Computed values

Ag2MgO3 (I-4m2) was studied in r²SCAN, where its magnetic moment per atom equals 0.0 μB/atom.
Within r²SCAN+rVV10, KNiCl3 (potassium nickel trichloride) (P63/mmc) is found to have a volumetric mass density of 2.94 g/cm3, a formation energy ΔE_cp relative to the most competing phases of -12 meV atom⁻¹ and an atomization energy per atom of 3.56 eV/atom.
Within r²SCAN+rVV10, Na3LaBr6 (C2) is found to have a volumetric mass density of 3.62 g/cm3, a formation energy ΔE_cp relative to the most competing phases of 52 meV atom⁻¹ and an atomization energy per atom of 3.60 eV/atom.
KAl(CO3)2 (R-3) was studied in GGA-PBE, where its computed band gap equals 4.6 eV.
Within r²SCAN, CaLa2S4 (calcium lanthanum sulfide) (Cmc21) is found to have a V/N of 26 Å³/atom.
Lu2NbO5(OH) (P-1) was studied in HSE, where its computed band gap equals 4.9 eV.
Within r²SCAN+U, vacancy-ordered double perovskite cesium hexachloromolybdate(IV) (Fm-3m) is found to have a magnetic moment per atom of 0.2 μB/atom.
Na2Eu2ZnO5 (P3m1) was studied in the Hubbard-I limit (on PBEsol, with multiplets scaled to measurement), where its energy to transfer an electron from the filled bands into the 4f shell equals 3.29 eV and its rare-earth valence (Hubbard-I) equals 3.
Within r²SCAN, B31 rhodium silicide is found to have a V/N of 14 Å³/atom. Experiment gives RhSi (P21/c) a volume of 13.04 Å³/atom (diffraction).
Cs3PO3Se (P21/m) was studied in r²SCAN, where its V/N equals 26 Å³/atom.
Within r²SCAN+rVV10, Rb2CrCl4 (P21/c) is found to have a magnetic moment per atom of 0.0 μB/atom.
LiBO2 (lithium metaborate) (Pna21) was studied in r²SCAN, where its volumetric mass density equals 2.21 g/cm3, its formation energy ΔE_cp relative to the most competing phases equals 21 meV atom⁻¹ and its atomization energy per atom equals 5.90 eV/atom. When LiBO2 (phase not stated) is measured, the density is 2.18 g/cm³ (298 K, monoclinic).